At the r2SCAN level, HfNbN in No. 31 shows a near-Fermi-level density of states (DOS, window half-width ≈ 0.2 eV) of 0.264 states/eV per atom, a direction-averaged Drude plasma frequency of 2.420 eV and a direction-averaged ρλ of 38.02 10⁻¹⁶ Ω m². At the r2SCAN level, Pb4SSe2Te in R3m shows a unit-cell edge length a of 4.395 angstrom, a cell length c of 43.02 angstrom, a density of 7.935 g/cm3 and a mean nearest-neighbour distance of 3.079 angstrom. At the PBEsol level, Sr2Ca2Mg2Sb2AsP in Cm shows a bulk elastic modulus of 40 GPa. According to HLE17, Cd4SSe3 in No. 6 (+1.6% biaxial strain in the (001) plane) has a theoretical min. direct gap of 1.514 eV. According to GFN1-xTB (tight binding), Si3C in No. 115 (+0.8% biaxial strain in the (001) plane) has a near-Fermi-level density of states (DOS, window half-width ≈ 0.2 eV) of 0.138 states/eV per atom, an energy relative to the unstrained structure of 1.218 meV/atom and a half-trace of the in-plane stress tensor (compression negative) of 1.579 GPa. According to r2SCAN, PtIr2Cu3 in No. 187 (+2.25% biaxial strain in the (0001) plane) has an out-of-plane strain ε_⊥ for the (0001) orientation of -1.894 %. According to LDA, Ti3Zn2In in No. 65 has a near-Fermi-level density of states (DOS, window half-width ≈ 0.2 eV) of 1.131 states/eV per atom and a maximum site-projected spin moment of 0.000 μ_B. At the MACE-MPA-0 (machine-learned potential) level, InGaS2Se in No. 8 (+2.25% biaxial strain in the (001) plane, other dimensions held) shows an energy relative to the unstrained structure of 5.434 meV/atom and a half-trace of the in-plane stress tensor (compression negative) of 1.393 GPa. According to optB88-vdW, Nb3V2Cr in Cmmm has a near-Fermi-level density of states (DOS, window half-width ≈ 0.2 eV) of 1.419 states/eV per atom. According to r2SCAN, hcp Mg in P63/mmc (-2.4% uniaxial strain along [11-20]) has a cell length c of 5.139 angstrom, a density of 1.811 g/cm3, a mean nearest-neighbour distance of 3.115 angstrom, a shortest Mg–X distance (X in the first shell) of 3.115 angstrom, a first-shell Mg bond distance (max.) of 3.191 angstrom and an average strain perpendicular to the loading direction of 0.631 %. In the lab, unstrained Mg (HCP, P63/mmc) shows a density of 1.74 g/cm³ (298 K). In the lab, unstrained Mg (hcp, P63/mmc) shows a = 3.209, c = 5.211 Å. At the HSEsol level, Rb2HfCl2I4 in C2/m shows a theoretical electronic band gap of 3.26 eV. According to vdW-DF3-opt1, CsInTe2 in No. 119 has an atomic volume of 38.7 Å3/atom. Experimentally, CsInTe2 (C2/c) has a volume of 42.56 Å³/atom (293 K, diffraction). According to r2SCAN, Rb2K2AuICl2 in No. 10 has an orientationally averaged electronic relative permittivity ε_r,∞ of 2.723 and a n_∞ (orientational average) of 1.650. At the PET-OMat-S (machine-learned potential) level, 4H-Ge in P63/mmc (-0.8% uniaxial strain along [11-20]) shows a frequency of the lowest Γ-point optical mode (negative values denote imaginary frequencies) of 47.19 cm-1. At the PBEsol level, wurtzite InP (-0.8% biaxial strain in the (11-20) plane) (remark: doubtful) shows an orientationally averaged electronic relative permittivity ε_r,∞ of 11.30 and a n_∞ (orientational average) of 3.362. In experiments on unstrained InP (F-43m), the refractive index is 3.29 (at 1000 nm). In experiments on unstrained InP (zincblende, F-43m), the electronic permittivity is 9.55. According to PET-OMAD-S (machine-learned potential), AgCu2AsTe4 in No. 121 (+1.6% biaxial strain in the (001) plane) has a frequency of the lowest Γ-point optical mode (negative values denote imaginary frequencies) of 32.84 cm-1.